Ag2CO3 (P2_1/m), -1.6% uniaxial strain along [010] | DFT (PBEsol) | mean electron mass 0.82 m_e
TiSiO4 (Cmmm), -1% biaxial strain in the (001) plane | HSE06 hybrid DFT | theoretical smallest direct gap 2.674 eV
paramelaconite (Cu4O3) | DFT (PBE) | net moment 0.14 μB/atom
AlGa2PAs2 (Imm2), +0.5% biaxial strain in the (001) plane | DFT (PBE) (remark: doubtful) | static permittivity 13.9
AgCrSe2 (R3m), spins alternating (10-10) planes | DFT (PBEsol) | theoretical band gap 0.15 eV; vs experiment: AgCrSe2 (ordered layered phase, R3m): band gap 0.5 eV (single crystal, optical conductivity from reflectivity)
Ni3PtRu3Fe (P-4m2) | r2SCAN meta-GGA | net moment 0.45 μB/atom
HgRbH3 (Pm-3m) | DFT (PBEsol) | volume 13.9 Å³/atom
GeSi2O6 (C222) | r2SCAN meta-GGA (remark: doubtful: it includes the strain energy of another functional's geometry) | energy of formation -2.59 eV/atom
ordered GeS0.5Se0.5 (Pm), +3% biaxial strain in the (001) plane, other dimensions held | HSE06@PBE | theoretical smallest direct gap 1.783 eV; vs experiment: unstrained GeS0.5Se0.5 (alloy, Pnma): smallest direct gap 1.38 eV (polarised absorption and photoreflectance)
Ge4SnSiN8 (R3m) | DFT (PBEsol) | lattice constant a 5.853 Å | lattice constant c 14.45 Å | density 6.383 g/cm³ | mean distance to the nearest neighbour 1.901 Å | shortest distance from Si to its first shell of neighbours 1.805 Å | longest distance from Si to its first shell of neighbours 1.890 Å
ZrVC2 (R-3m) | r²SCAN+SOC | volume 10.9 Å³/atom
TiNiY2O6 (P4/mmm) | DFT (PBE) (remark: not the ground state) | energy of formation -2.59 eV/atom
rock salt TaC | optB88-vdW | bulk modulus 325 GPa; vs experiment: bulk modulus 283 GPa (rock salt, single crystal, from measured single-crystal elastic constants)
VNb4TiN6 (Pmm2), at 4 GPa | DFT-LDA | theoretical band gap 0.00 eV
AgCuAu2Na12O8 (Amm2), -3% biaxial strain in the (001) plane | DFT (PBE) | energy relative to the unstrained cell 9.866 meV/atom | mean in-plane stress, positive in tension -3.071 GPa
S2MoO9 (P-3m1) | MACE-MPA-0 (machine-learned potential) | lowest optical phonon at the zone centre (negative if imaginary) -521.0 cm⁻¹